Experiment gives GeTe (R3m) an optical gap of 0.5 eV. When α-germanium telluride (space group R3m) is calculated with HSE06, the calculated band gap is 0.7 eV. When Mg2SbN3 (space group Aem2) is calculated with HSE06, the calculated band gap is 2.6 eV. When Rb2NaCoCl6 (space group Immm) is calculated with r²SCAN+U, the calculated band gap is 1.0 eV. We ran HSE06 on Ba2PH (space group R-3m) and found that its calculated band gap is 1.9 eV. We ran DD-r²SCANH with spin-orbit coupling on TlCu3S2 (space group P-3m1) and found that its calculated band gap is 2.0 eV. We ran r²SCAN on Co6H (space group R-3) and found that its calculated band gap is 0.0 eV. When RhBeB (space group F-43m) is calculated with r²SCAN, the calculated band gap is 0.0 eV. When AcSn2Br7 (space group C2/c) is calculated with HSE06, the calculated band gap is 3.5 eV. We ran r²SCAN on Na2CdF4 (space group I-42d) and found that its calculated band gap is 4.8 eV. Experiment gives BiCuSeCl2 (Pnma) a band gap of 1.33 eV (powder, 300 K, diffuse reflectance). When BiCuSeCl2 (space group Cmcm) is calculated with r²SCAN+rVV10, the calculated band gap is 0.8 eV. We ran G0W0 with spin-orbit coupling on TlNO2 (thallium nitrite) (space group Amm2) and found that its calculated band gap is 3.3 eV. When RaZrSe3 (space group Pm-3m) is calculated with HSE06, the calculated band gap is 0.8 eV. When CdMn3O4 (space group Pm-3m) is calculated with r²SCAN+U, the calculated band gap is 1.4 eV. We ran HSE06 on Li2RaZnAs2 (space group P3m1) and found that its calculated band gap is 0.7 eV. We ran HSE06 on Cs2PdI4Cl2 (space group I4/mmm) and found that its calculated band gap is 0.5 eV. We ran PBE on FeHfTaO6 (space group P-421m) and found that its calculated band gap is 1.0 eV.